DFT results

With PBE, we obtain for RhCo (10-10) (P6_3/mmc) (film thickness 9.2 Å) a work function φ of 4.79 eV. Calculations on a sheet of Sb4Se3Te3 (Pm) (3 layers) with HSE06 (remark: doubtful) yield an IP of 5.42 eV. With rev-vdW-DF2, we obtain for Sb substituting for Te (site 3 of 3) in Mo2STe3 (P3m1) (16.7% Sb) (remark: doubtful) a net spin magnetic moment per cell of 0.215 Bohr magnetons and a maximum spin magnetic moment on a single atom of 0.130 Bohr magnetons. With r2SCAN+D3(BJ), we obtain for Li6SiWS8 (P-42m) (remark: doubtful: the average over energy may be far from the value at the Fermi level itself, and can even change the other way) a density of states N(E) averaged over approximately E_F ± 0.4 eV of 0.360 states/eV per atom. With HSE06@PBE, we obtain for a freestanding sheet of MoSSe (P-3m1) (3L) (remark: doubtful) an electron affinity (EA) of 4.27 eV. Calculations on a neutral Al antisite on the As site in ordered AlAs0.5P0.5 (P-4m2) (periodic cell with 32 atoms) with PBEsol+D3(BJ) (remark: doubtful: the moment doesn't fit the electron count, so bands are partly filled on this k-mesh) yield a theoretical E_gap (HOMO-LUMO) of 0.000 eV. With PET-OMAD-S (machine-learned potential), we obtain for Mg2SnZn3S3Se3 (10-10) (P31m) (film thickness 12.1 Å) a surface formation energy of 0.30 J/m². Calculations on an As dopant on a Se site (site 3 of 3) in ordered TaS0.5Se1.5 (P3m1) (1/12 substitution) with r2SCAN (remark: doubtful) yield a density of states N(E) averaged over approximately E_F ± 0.4 eV of 0.597 states/eV per atom. Calculations on MoW3Pt6Au6 (I4mm) with MACE-MPA-0 (machine-learned potential) (remark: doubtful: the cell and its end members may not have kept one structure) yield an energy of mixing ΔE_mix (reference states: Mo2Pt3Au3 and W2Pt3Au3, both in space group P4mm) of -0.318 meV atom⁻¹. With PBEsol+D3(BJ), we obtain for a freestanding sheet of Sn3S5Se (Cm) (2L) a theoretical E_g of 1.04 eV. With PBE+D3(BJ), we obtain for HfZrSn2S8 (Pm) an average layer-to-layer distance of 5.802 angstrom. Calculations on ordered Mg0.4Zn0.6O (I-4m2) with PBEsol yield a heat of formation of -1.96 eV/atom. With LDA+U, we obtain for ordered Mg0.2Zn0.8O (Imm2) a theoretical widest gap in the density of states around E_F of 1.281 eV and a theoretical E_gap (HOMO-LUMO) of 1.281 eV. In experiments on Mg0.2Zn0.8O (wurtzite, P63mc), the band gap is 3.58 eV (film, 300 K, UV-Vis transmittance and reflectance). With PBEsol, we obtain for a (110) surface slab of RuIrSi2 (t ≈ 15 Å, outermost Ru atoms replaced with Co) an average nearest-neighbor distance ⟨d_NN⟩ of 2.439 angstrom, a thickness between the outermost atoms of 12.68 angstrom and a shortest interatomic distance between a substituted site and the remainder of the film of 2.252 angstrom. Calculations on a freestanding sheet of MnFeCl4 (C2/m) (2L) with rev-vdW-DF2 yield a magnetization M of 1.50 μB/atom. With r2SCAN, we obtain for Ti2ZnSn (110) (Pmmm) (film thickness 9.5 Å) a work function φ of 4.24 eV. With PET-OMat-S (machine-learned potential), we obtain for Al6AsP2Sb3 (Cm) a B_0 of 58 GPa. Calculations on ordered Ta0.5Nb0.5Sb (100) (Imm2) (film thickness 9.2 Å) with PET-OMat-S (machine-learned potential) yield a surface formation energy of 1.63 J/m². With PET-MAD-S 1.6 (machine-learned potential), we obtain for the (11-20) surface of PtAs (P63/mmc) (3.9 Å film) a surface formation energy of 0.39 J/m². With LAK, we obtain for orthorhombic CaMnO3 (100) (film thickness 10.6 Å) (remark: not the ground state) an IP of 6.25 eV. With PBE, we obtain for ordered Zr0.5Ti0.5O2 (001) (P2/c) (film thickness 7.7 Å) an electron affinity (EA) of 3.75 eV. With PBE, we obtain for Hg2PBr (R3m) a mean atomic volume of 31.7 A^3/atom. With PBEsol, we obtain for hexagonal GaP (11-20) (film thickness 3.9 Å) a surface formation energy of 0.66 J/m². Experimentally, GaP (zinc-blende, F-43m) has a surface energy of 1.9 J/m² ((110) face). With PBEsol, we obtain for KY2AgO4 (010) (C2/m) (film thickness 5.1 Å) an average nearest-neighbor distance ⟨d_NN⟩ of 2.201 angstrom, a vertical distance between the film's topmost and bottommost nuclei of 3.566 angstrom and a separation of the closest pair of atoms of 2.081 angstrom.